1. hexagonal Al4SiC4, (0001) in-plane biaxial strain of -1.5%: HSE06 calculated smallest valence-to-conduction band gap at the same k-point 2.677 eV, E_strain 8.048 meV/atom, mean biaxial stress (tension positive) -7.940 GPa; vs experiment: unstrained Al4SiC4 (hexagonal wurtzite-type Al4SiC4, P63mc): smallest direct gap = 3.2 eV (phase modulated spectroscopic ellipsometry)
2. SrO2 (No. 15), P = 5 GPa: LDA calculated smallest valence-to-conduction band gap at the same k-point 2.740 eV
3. pyrophyllite dehydroxylate (Al2Si4O11), (001) in-plane biaxial strain of +0.75%: HSE06+D3(BJ) calculated smallest valence-to-conduction band gap at the same k-point 6.140 eV, E_strain 1.287 meV/atom, mean biaxial stress (tension positive) 2.193 GPa
4. zinc blende GaN, (001) in-plane biaxial strain of -1.6%: r2SCANh calculated smallest valence-to-conduction band gap at the same k-point 2.893 eV; vs experiment: unstrained GaN (zincblende, F-43m): band gap = 3.3 eV (low temperature)
5. B2AsN (No. 115), (001) in-plane biaxial strain of +1%: HSE06 calculated smallest valence-to-conduction band gap at the same k-point 0.680 eV, E_strain 2.726 meV/atom, mean biaxial stress (tension positive) 4.542 GPa
6. orthorhombic SiS2, under uniaxial strain of -0.5% in the [100] direction: DD-RSH-CAM calculated smallest valence-to-conduction band gap at the same k-point 5.554 eV
7. Sr5S4Se (C2/m): r2SCAN calculated smallest valence-to-conduction band gap at the same k-point 3.167 eV
8. HfSn2O6 (No. 162): r2SCAN calculated smallest valence-to-conduction band gap at the same k-point 3.694 eV